{"formula": "Sr₄Ca₂Hf₃O₁₀S₂", "sg": "#14", "xc": "DFT (r2SCAN)", "E_form [eV atom⁻¹]": -3.35}
{"formula": "Cu(NO₃)₂", "sg": "#92", "xc": "r2SCAN+U+rVV10", "cell volume per atom [Å³/atom]": 11.6, "experiment": "Cu(NO3)2 (Pmn21): volume 12.92 Å³/atom (diffraction)"}
{"formula": "Ba2Pd3PtTl2In2", "sg": "C2", "case": "(10-1) surface", "xc": "RPBE", "remark": "on (10−1), C next to Pt, O to Ba and In", "dissociative adsorption barrier of gas-phase CO₂ (RPBE) [eV]": 0.66, "RPBE activation energy for CO₂* dissociation [eV]": 1.23, "RPBE transition-state energy for CO₂ dissociation [eV]": 0.66}
{"formula": "KSc₃O₅", "sg": "#62", "xc": "r2SCAN+rVV10", "E_form [eV atom⁻¹]": -3.51}
{"formula": "NaAcSe₂", "sg": "#166", "xc": "PBE0", "E_form [eV atom⁻¹]": -1.96}
{"formula": "ThCN", "sg": "#12", "xc": "hybrid DFT (HSE06)", "calculated bandgap energy [eV]": 2.39}
{"formula": "V₂O₅", "sg": "#12", "xc": "r2SCAN+D4", "incompressibility [GPa]": 31, "experiment": "V2O5 (Pmmn): bulk modulus 50 GPa"}
{"formula": "TaW₂Pt₂", "sg": "#123", "xc": "DFT (r2SCAN)", "magnetization M [Bohr magnetons per atom]": 0.00}
{"formula": "ZnAl2SnAs4", "sg": "I-4", "xc": "DFT (r2SCAN)", "G [GPa]": 40, "Young modulus [GPa]": 101}
{"formula": "(As₄S₆)(S₈)₃", "sg": "#146", "xc": "r2SCAN+rVV10", "E_form [eV atom⁻¹]": -0.01}
{"formula": "CaIrZn3", "sg": "P4/nmm", "xc": "DFT (r2SCAN)", "density ρ [g/cc]": 7.40, "decomposition energy (negative if stable) [meV/atom]": 40, "atomisation energy per atom [eV atom⁻¹]": 3.08, "total density of states (TDOS) at EF [per eV per atom]": 0.42}
{"formula": "ZnIn₂Se₄", "sg": "#227", "xc": "r2SCAN+rVV10", "G [GPa]": 25, "Young modulus [GPa]": 67}
{"formula": "AgCu₄Pt₃O₈", "sg": "#10", "xc": "DFT (r2SCAN)", "G [GPa]": 39, "Young modulus [GPa]": 109}
{"formula": "ZrTc₄Ge₂", "sg": "#65", "xc": "DFT (r2SCAN)", "density ρ [g/cc]": 9.23, "decomposition energy (negative if stable) [meV/atom]": 81, "atomisation energy per atom [eV atom⁻¹]": 5.81, "total density of states (TDOS) at EF [per eV per atom]": 0.56}
{"formula": "NiInAlBr₆", "sg": "#11", "xc": "DFT (r2SCAN)", "density ρ [g/cc]": 3.58, "decomposition energy (negative if stable) [meV/atom]": 65, "atomisation energy per atom [eV atom⁻¹]": 3.01}
{"formula": "Ti₄Re₂O(331) slab", "sg": "#227", "xc": "DFT (r2SCAN)", "surface energy γ [J/m^2]": 2.38}
{"formula": "BiAuS₂", "sg": "#62", "xc": "HSE06+D3", "calculated Eg (direct) [eV]": 1.73, "density ρ [g/cc]": 8.26, "decomposition energy (negative if stable) [meV/atom]": 85}
{"formula": "hexagonal BaAl₂O₄", "sg": "#173", "case": "neutral vacancy on the O sublattice (VO)", "xc": "DFT (r2SCAN)", "vacancy-induced change in total magnetic moment [μ_B]": 0.00}
{"formula": "Sr₂CaAl₂As₂P₂", "sg": "#15", "case": "start: r²SCAN", "xc": "G0W0@r2SCAN", "minimum direct G0W0 band gap (r2SCAN starting point) [eV]": 2.35, "energy of the minimum direct gap above Eg in r²SCAN-based G₀W₀ [eV]": 0.00}
{"formula": "Bi₃₁TcAs₁₆S₃₂", "sg": "#6", "xc": "r2SCAN+rVV10", "density ρ [g/cc]": 7.15, "decomposition energy (negative if stable) [meV/atom]": 40, "atomisation energy per atom [eV atom⁻¹]": 3.20}
{"formula": "HgCd₃Zn₂Te₂Se₄", "sg": "#115", "xc": "r2SCAN+rVV10", "calculated Eg (direct) [eV]": 0.62}
{"formula": "CuAl₂PN₄(101) slab", "sg": "#121", "xc": "r2SCAN+rVV10", "IP [eV]": 4.76}
{"formula": "Ir₂SnSi₂", "sg": "#139", "xc": "r2SCAN+rVV10", "G [GPa]": 73, "Young modulus [GPa]": 191}
{"formula": "BiTaO₄", "sg": "#15", "xc": "hybrid DFT (HSE06)", "E_form [eV atom⁻¹]": -2.25}
{"formula": "CsLiCN₂", "sg": "#129", "xc": "r2SCAN+rVV10", "magnetization M [Bohr magnetons per atom]": 0.00}
{"formula": "ScAs", "sg": "#194", "xc": "DFT-PBEsol", "G [GPa]": 58, "Young modulus [GPa]": 143}
{"formula": "Ge₂As₂Te₅", "sg": "#164", "xc": "r2SCAN+D4", "cell volume per atom [Å³/atom]": 27.4}
{"formula": "Cs₇LiPt₄Br₈Cl₁₆", "sg": "#8", "xc": "HSEsol", "cell volume per atom [Å³/atom]": 30.7}
{"formula": "CoAl2O4", "sg": "Fd-3m", "xc": "HSE06, on the structure from r2SCAN+U+rVV10", "electronic contribution to the dielectric constant": 3.29}
{"formula": "YAlO₃", "sg": "#185", "xc": "a search for surface states (r2SCAN)", "calculated energy range of the band gap covered by surface states [eV]": 0.74, "calculated extent of occupied surface states into the band gap [eV]": 0.38, "calculated energy depth to which empty surface states extend into the bandgap [eV]": 0.35}
{"formula": "Ag₄TeO₅", "sg": "#15", "xc": "hybrid DFT (HSE06)", "calculated bandgap energy [eV]": 1.00}
{"formula": "Li2Sr4(O2)5", "sg": "P21/c", "case": "(30-2) surface", "xc": "DFT (r2SCAN)", "surface energy γ [J/m^2]": 0.43}